{"formula": "Bi3Te2Se", "sg": "P3m1", "xc": "PBE+D3(BJ)", "V/N [Å³ per atom]": 32.1}
{"formula": "L12 YAl3", "sg": "Pm-3m", "xc": "vdW-DF-cx", "V/N [Å³ per atom]": 19.1}
{"formula": "B1-MoN", "xc": "DFT (PBEsol)", "V/N [Å³ per atom]": 9.9, "observed": "MoN (P63mc): volume = 10.01 Å³/atom (diffraction)"}
{"formula": "orthorhombic Ta2O5", "sg": "Cmmm", "case": "+2% biaxial strain in the (100) plane", "xc": "DFT (PBE)", "V/N [Å³ per atom]": 14.5, "observed": "unstrained Ta2O5 (Pmmm): volume = 12.73 Å³/atom (diffraction)"}
{"formula": "hexagonal VPdSi", "sg": "P-62m", "xc": "PET-OMat-S (machine-learned potential)", "remark": "not the ground state", "V/N [Å³ per atom]": 14.3}
{"formula": "trigonal GeSnS3Se", "sg": "P3m1", "case": "-3% biaxial strain in the (0001) plane", "xc": "r²SCAN+D3(BJ)", "V/N [Å³ per atom]": 21.2}
{"formula": "rhombohedral CePbGa2O6", "sg": "R32", "xc": "DFT (PBE)", "V/N [Å³ per atom]": 12.1}
{"formula": "ScAlN2", "sg": "Pna21", "xc": "DFT (PBE)", "V/N [Å³ per atom]": 12.4}
{"formula": "tetragonal Ca4ZnO5", "sg": "I4/mmm", "case": "-0.8% uniaxial strain along [001]", "xc": "PET-OMat-S (machine-learned potential)", "V/N [Å³ per atom]": 13.4}
{"formula": "sulvanite Cu3VS4", "sg": "P-43m", "xc": "DFT (PBE)", "V/N [Å³ per atom]": 20.0, "observed": "volume = 19.59 Å³/atom (diffraction)"}
{"formula": "monoclinic WMoS2Se2", "sg": "Cm", "case": "+0.75% biaxial strain in the (100) plane", "xc": "GFN1-xTB (tight binding)", "remark": "doubtful: it relaxed to a cell whose proportions differ from the given one's by over 8%", "V/N [Å³ per atom]": 18.3}
{"formula": "orthorhombic Ho3V2Sn6", "sg": "Pmmn", "xc": "DFT (PBE)", "V/N [Å³ per atom]": 23.6}
{"formula": "rhombohedral In2GaAlO6", "sg": "R3", "case": "+1.5% uniaxial strain along [11-20]", "xc": "MACE-MPA-0+D3(BJ) (machine-learned potential)", "V/N [Å³ per atom]": 10.8}
{"formula": "tetragonal ScGa2AlN4", "sg": "P-42m", "case": "+0.5% biaxial strain in the (001) plane", "xc": "PET-OMAD-S (machine-learned potential)", "V/N [Å³ per atom]": 11.9}
{"formula": "trigonal Al4TeSeS2", "sg": "P3m1", "case": "at 6 GPa", "xc": "PET-OMAD-S+D3(BJ) (machine-learned potential)", "V/N [Å³ per atom]": 20.5}
{"formula": "Cr4TiCN4", "sg": "P3m1", "xc": "DFT (PBE)", "V/N [Å³ per atom]": 8.5}